Computed values

## InPt2Sc (space group I-4m2)
MACE-MPA-0 (machine-learned potential) results
elastic constant C44: 34.37 GPa
Poisson's ratio (Hill average): 0.376
longitudinal speed of sound in a polycrystal: 3.807 km/s
transverse speed of sound in a polycrystal: 1.699 km/s
elastic Debye temperature: 219.0 K

## SnCdPb2Se4 (space group R-3m)
DFT-PBEsol results
elastic constant C44: 32.29 GPa
Poisson's ratio (Hill average): 0.316
longitudinal speed of sound in a polycrystal: 3.463 km/s
transverse speed of sound in a polycrystal: 1.796 km/s
elastic Debye temperature: 201.3 K

## Ni2PdCoN (space group P4/mmm)
MACE-MPA-0 (machine-learned potential) results
remark: not the ground state
elastic constant C44: 81.50 GPa
highest zone-centre vibration of the computed cell: 515.4 cm⁻¹
Poisson's ratio (Hill average): 0.328
longitudinal speed of sound in a polycrystal: 5.713 km/s
transverse speed of sound in a polycrystal: 2.888 km/s
elastic Debye temperature: 436.6 K

## Li4KNBr2 (space group R-3m)
MACE-MPA-0 (machine-learned potential) results
elastic constant C44: 25.97 GPa
Poisson's ratio (Hill average): 0.242
longitudinal speed of sound in a polycrystal: 4.573 km/s
transverse speed of sound in a polycrystal: 2.669 km/s
elastic Debye temperature: 335.8 K

## Ti6BP2 (space group P-62m)
MACE-MPA-0 (machine-learned potential) results
elastic constant C44: 117.9 GPa
Poisson's ratio (Hill average): 0.258
longitudinal speed of sound in a polycrystal: 7.804 km/s
transverse speed of sound in a polycrystal: 4.455 km/s
elastic Debye temperature: 613.4 K

## CaLiLuIn (space group F-43m)
HSE12s+SOC results
elastic constant C44: 40.57 GPa
Poisson's ratio (Hill average): 0.198
longitudinal speed of sound in a polycrystal: 3.889 km/s
transverse speed of sound in a polycrystal: 2.387 km/s
elastic Debye temperature: 262.9 K

## Y2Sc2Si2N (space group I4/mmm)
PET-OMat-S (machine-learned potential) results
elastic constant C44: 44.29 GPa
Poisson's ratio (Hill average): 0.238
longitudinal speed of sound in a polycrystal: 6.533 km/s
transverse speed of sound in a polycrystal: 3.832 km/s
elastic Debye temperature: 467.5 K

## YInO2S (space group P4mm)
SevenNet-l3i5+D3(BJ) (machine-learned potential) results
elastic constant C44: 10.30 GPa
Poisson's ratio (Hill average): 0.358
longitudinal speed of sound in a polycrystal: 4.846 km/s
transverse speed of sound in a polycrystal: 2.280 km/s
elastic Debye temperature: 293.2 K

## Al2CuAgTi2 (space group P-6m2)
MACE-MPA-0 (machine-learned potential) results
elastic constant C44: 50.39 GPa
Poisson's ratio (Hill average): 0.269
longitudinal speed of sound in a polycrystal: 5.657 km/s
transverse speed of sound in a polycrystal: 3.180 km/s
elastic Debye temperature: 420.6 K

## Ca3PtAl3Sn2 (space group P-62m)
DFT-PBEsol results
elastic constant C44: 62.46 GPa
Poisson's ratio (Hill average): 0.232
longitudinal speed of sound in a polycrystal: 4.827 km/s
transverse speed of sound in a polycrystal: 2.851 km/s
elastic Debye temperature: 335.7 K

## Ga4BAs3Sb2 (space group R3m)
PET-OMat-S (machine-learned potential) results
elastic constant C44: 29.09 GPa
Poisson's ratio (Hill average): 0.266
Vickers hardness (empirical estimate): 4.677 GPa
longitudinal speed of sound in a polycrystal: 4.322 km/s
transverse speed of sound in a polycrystal: 2.440 km/s
elastic Debye temperature: 279.4 K

## InNbHfC (space group P-3m1)
SevenNet-l3i5 (machine-learned potential) results
elastic constant C44: 49.84 GPa
Poisson's ratio (Hill average): 0.316
longitudinal speed of sound in a polycrystal: 4.577 km/s
transverse speed of sound in a polycrystal: 2.373 km/s
elastic Debye temperature: 307.6 K

## CrSn4 (space group Im-3m)
DFT-HSE06 results
elastic constant C44: 26.73 GPa
largest spin moment on one atom: 3.580 μB
Poisson's ratio (Hill average): 0.271
longitudinal speed of sound in a polycrystal: 3.587 km/s
transverse speed of sound in a polycrystal: 2.010 km/s
elastic Debye temperature: 225.0 K

## Al2Co3W (space group P4/mmm)
EAM (force field) results
remark: doubtful: it relaxed to a cell whose proportions differ from the given one's by over 8%
elastic constant C44: 77.19 GPa
Poisson's ratio (Hill average): 0.355
longitudinal speed of sound in a polycrystal: 4.596 km/s
transverse speed of sound in a polycrystal: 2.181 km/s
elastic Debye temperature: 303.5 K

## Zr6CuP2 (space group P-62m)
PET-OMat-S (machine-learned potential) results
elastic constant C44: 67.02 GPa
Poisson's ratio (Hill average): 0.306
longitudinal speed of sound in a polycrystal: 5.497 km/s
transverse speed of sound in a polycrystal: 2.907 km/s
elastic Debye temperature: 363.1 K

## AlCuPtTi (space group F-43m)
DFT-r2SCAN results
elastic constant C44: 97.60 GPa
Poisson's ratio (Hill average): 0.378

## Al3Ru2Mg (space group P4/mmm)
PET-OMAD-S (machine-learned potential) results
elastic constant C44: 102.2 GPa
Poisson's ratio (Hill average): 0.232
longitudinal speed of sound in a polycrystal: 6.459 km/s
transverse speed of sound in a polycrystal: 3.813 km/s
elastic Debye temperature: 514.5 K

## HgCu2SiSe4 (space group I-42m)
DFT-PBEsol results
elastic constant C44: 34.47 GPa
highest zone-centre vibration of the computed cell: 398.5 cm⁻¹
Poisson's ratio (Hill average): 0.339
longitudinal speed of sound in a polycrystal: 4.034 km/s
transverse speed of sound in a polycrystal: 1.991 km/s
elastic Debye temperature: 237.3 K

## NiMo2Ti3 (space group P4/mmm)
PET-OMat-S (machine-learned potential) results
elastic constant C44: 9.29 GPa
Poisson's ratio (Hill average): 0.435
longitudinal speed of sound in a polycrystal: 5.090 km/s
transverse speed of sound in a polycrystal: 1.720 km/s
elastic Debye temperature: 235.6 K

## VW2N3 (space group R32)
PET-MAD-S 1.6 (machine-learned potential) results
elastic constant C44: 123.4 GPa
Poisson's ratio (Hill average): 0.303
longitudinal speed of sound in a polycrystal: 6.329 km/s
transverse speed of sound in a polycrystal: 3.367 km/s
elastic Debye temperature: 525.8 K

## In5C3N (space group P6_3mc)
PET-MAD-S 1.6 (machine-learned potential) results
elastic constant C44: 52.39 GPa
Poisson's ratio (Hill average): 0.276
longitudinal speed of sound in a polycrystal: 5.100 km/s
transverse speed of sound in a polycrystal: 2.838 km/s
elastic Debye temperature: 368.1 K

## Sn2GeSi7 (space group R3m)
DFT-PBEsol results
elastic constant C44: 42.28 GPa
Poisson's ratio (Hill average): 0.250
Vickers hardness (empirical estimate): 6.722 GPa
longitudinal speed of sound in a polycrystal: 6.032 km/s
transverse speed of sound in a polycrystal: 3.482 km/s
elastic Debye temperature: 405.2 K

## Cu2W3 (space group I4/mmm)
PET-OMat-S (machine-learned potential) results
elastic constant C44: 89.14 GPa
Poisson's ratio (Hill average): 0.353
longitudinal speed of sound in a polycrystal: 4.568 km/s
transverse speed of sound in a polycrystal: 2.180 km/s
elastic Debye temperature: 298.9 K

## TiPd7 (space group I4/mmm)
PET-OMAD-S (machine-learned potential) results
elastic constant C44: 92.97 GPa
Poisson's ratio (Hill average): 0.345
longitudinal speed of sound in a polycrystal: 4.985 km/s
transverse speed of sound in a polycrystal: 2.426 km/s
elastic Debye temperature: 332.7 K

## Cu3Ni (space group Pm-3m)
DFT-PBEsol results
elastic constant C44: 98.33 GPa
Poisson's ratio (Hill average): 0.352
longitudinal speed of sound in a polycrystal: 5.355 km/s
transverse speed of sound in a polycrystal: 2.559 km/s
elastic Debye temperature: 385.3 K

## GaAgTe2 (space group P-4m2)
DFT-r2SCAN results
elastic constant C44: 22.74 GPa
Poisson's ratio (Hill average): 0.338
longitudinal speed of sound in a polycrystal: 3.440 km/s
transverse speed of sound in a polycrystal: 1.700 km/s
elastic Debye temperature: 181.5 K
experimental value: GaAgTe2 (I-42d): longitudinal speed of sound = 2.99 km/s; GaAgTe2 (chalcopyrite, I-42d): Debye temperature = 212 K

## Cd2Zn2SSe3 (space group P3m1)
MACE-MPA-0 (machine-learned potential) results
elastic constant C44: 14.43 GPa
Poisson's ratio (Hill average): 0.336
longitudinal speed of sound in a polycrystal: 3.839 km/s
transverse speed of sound in a polycrystal: 1.909 km/s
elastic Debye temperature: 215.5 K

## Co4RhTa (space group F-43m)
DFT-PBEsol results
elastic constant C44: 104.0 GPa
largest spin moment on one atom: 1.346 μB
Poisson's ratio (Hill average): 0.319
longitudinal speed of sound in a polycrystal: 5.637 km/s
transverse speed of sound in a polycrystal: 2.905 km/s
elastic Debye temperature: 424.1 K

## SnCuNi2 (space group I4/mmm)
PET-OMat-S (machine-learned potential) results
elastic constant C44: 78.97 GPa
Poisson's ratio (Hill average): 0.361
longitudinal speed of sound in a polycrystal: 4.740 km/s
transverse speed of sound in a polycrystal: 2.212 km/s
elastic Debye temperature: 313.1 K

## ZnPd2Mo (space group I4/mmm)
MACE-MPA-0 (machine-learned potential) results
elastic constant C44: 79.12 GPa
highest zone-centre vibration of the computed cell: 205.1 cm⁻¹
Poisson's ratio (Hill average): 0.340

## RuYPO (space group P4/nmm)
SevenNet-l3i5 (machine-learned potential) results
elastic constant C44: 20.84 GPa
Poisson's ratio (Hill average): 0.344
longitudinal speed of sound in a polycrystal: 5.422 km/s
transverse speed of sound in a polycrystal: 2.647 km/s
elastic Debye temperature: 350.9 K

## Pb3Sn2Se2Te3 (space group R3m)
DFT-PBEsol results
elastic constant C44: 48.01 GPa
Poisson's ratio (Hill average): 0.250
longitudinal speed of sound in a polycrystal: 3.392 km/s
transverse speed of sound in a polycrystal: 1.958 km/s
elastic Debye temperature: 207.3 K